vertical MoTeS/PtSeTe heterostructure of monolayers by r2SCAN+rVV10 (remark: unreliable, as it has next to no gap) -> binding energy 16.7 meV/Å², spacing 3.49 Å, interface dipole 0.259 eV
V(110) on Mg2SiO4(100) (olivine structure) by r2SCAN+rVV10 (remark: this method failed a lab check: a work of adhesion's change between two substrates) -> work of separation 1.36 J/m², work of adhesion (at most twice the metal's surface energy) 1.36 J/m², contact angle 122 degrees
Pt(100) contact to GeSe(100) by r2SCAN+rVV10 with HSE06 band edges (remark: this method failed a lab check: a barrier's change between two metals on one substrate) -> electron barrier 0.645 eV, hole barrier 0.687 eV
In0.125Ga0.875As0.6875P0.3125–In0.3125Al0.0625Ga0.625As heterointerface grown on GaAs(001) by HSE06 with spin–orbit coupling -> electron barrier from the first layer into the second -0.242 eV, hole barrier from the first layer into the second -0.198 eV, computed first layer's gap 1.44 eV, computed second layer's gap 1.00 eV
Pm-3m RuAl(110) on Fm-3m KI(100) by r2SCAN+rVV10 with HSE06 band edges (remark: this method failed a lab check: a barrier's change between two metals on one substrate) -> electron barrier 1.51 eV, hole barrier 3.20 eV
rhombohedral GaTa2Zr2B6 (R-3m) by DFT-r2SCAN -> formation energy -0.81 eV/atom
TiSe2(0001) contact to tetragonal ZrO2(101) by r2SCAN+rVV10 with HSE06 band edges (remark: this method failed a lab check: a barrier's change between two metals on one substrate) -> electron barrier 3.52 eV, hole barrier 2.17 eV
monoclinic TiZrCu2Tl2Te6 (C2/m) by DFT-r2SCAN -> density 7.11 g/cm³, energy above competing phases 17 meV/atom, cohesive energy 3.60 eV/atom, states at Fermi level 0.05 per eV per atom
PdTe2(0001)/ScPdSb(110) junction by r2SCAN+rVV10 -> shortest distance across 2.69 Å, interface dipole 0.781 eV
Fm-3m Cu(111) on Pm-3m TbMg(111), fit 4 by r2SCAN+rVV10 -> work of separation 2.57 J/m², shortest distance across 2.61 Å, contact potential 2.10 eV
Ni(111) in contact with CuAlO2(01−12) by r2SCAN+rVV10 with HSE06 band edges -> electron barrier 1.86 eV
YH2(110)/BeSe(110) junction by r2SCAN+rVV10 (remark: this method failed a lab check: work of separation) -> work of separation 1.25 J/m²
Ta8Ge (R-3) by DFT-r2SCAN -> volume 17.8 Å³/atom
Mg0.25Zn0.75Se–AlSb0.125P0.875 heterointerface grown on AlAs0.5625P0.4375(110) by HSE06 with spin–orbit coupling -> hole barrier from the first layer into the second -0.621 eV, computed first layer's gap 2.54 eV, computed second layer's gap 1.74 eV
GaAs(110)/trigonal Si3N4(10-10) junction by r2SCAN+rVV10 -> work of separation 1.35 J/m², shortest distance across 1.91 Å, interface dipole 0.359 eV
Sr0.5Pb0.5Hf0.5Ti0.5O3/KTaO3 on Sr0.5Pb0.5Hf0.5Ti0.5O3(001) by a dielectric-dependent hybrid with spin–orbit coupling -> hole barrier from the first layer into the second 0.994 eV, computed first layer's gap 3.41 eV, computed second layer's gap 3.73 eV
MgO2H2(0001)/cubic GaN(110) junction, coincidence cell 3 by r2SCAN+rVV10 -> work of separation 0.835 J/m², shortest distance across 1.52 Å, interface dipole -3.10 eV
PbTiO3–CaSnO3 heterointerface grown on La0.5Bi0.5ScO3(001) by a dielectric-dependent hybrid with spin–orbit coupling (remark: this method failed a lab check: barrier for electrons) -> electron barrier from the first layer into the second 0.436 eV
KBr(100) on SrGd2O4(001) by r2SCAN+rVV10 with HSE06 band edges (remark: 4f levels left out) -> valence offset (film less substrate) -0.805 eV, conduction offset (film less substrate) -0.377 eV
1L-MoSSe (S side down) in contact with In(101) by r2SCAN+rVV10 with HSE06 band edges (remark: this method failed a lab check: a barrier's change between two contacts, against spectra) -> electron barrier 0.166 eV, hole barrier 1.78 eV
Fd-3m YNi2(110) on F-43m BeS(110) by r2SCAN+rVV10 (remark: this method failed a lab check: work of separation) -> work of separation 1.80 J/m²
1L-WSSe (S side down) in contact with NbS2 by r2SCAN+rVV10 -> unrelaxed work of separation 0.322 J/m², spacing 3.21 Å, work function of the contact 6.30 eV, change of vacuum level on adding the sheet -1.20 eV
orthorhombic Ca2PbO4 (dicalcium lead tetraoxide) (Pbam) by DD-r2SCANH with spin-orbit coupling -> computed band gap 3.58 eV; vs experiment: band gap = 2.94 eV (orthorhombic, powder)
R-3m KPrTe2(0001) on P63/mmc InSe(0001) by r2SCAN+rVV10 -> work of separation 0.201 J/m², shortest distance across 3.18 Å, interface dipole -1.69 eV